compound; space group; system; experiment; theory; computed VBM–CBM gap [eV]
SnNiAuIn; P3m1; +1.5% equibiaxial strain in (11-20); -; HSE06; 0.00
ScPtCd; I4mm; on the lattice of ScPtAu; -; WC; 0.00
Mn4ZrHf; F-43m; uniaxial strain ε = +1% along [110]; -; r2SCAN; 0.00
Hf3BN2; Immm; (001) biaxial strain, ε∥ = -2.25%, ε⊥ = 0; -; WC; 0.00
ZnCdSi2Ge2O10; C2; -; -; r2SCAN+D3(BJ); 2.75
GeSe; I4/m; -; GeSe (Pnma): band gap 1.2 eV (optical); r2SCAN+rVV10; 1.16
MgCu2-type Pt2Ba; -; -; -; HSE06; 0.00
MgCa4Te5; Immm; -; -; MS-PBEl; 2.09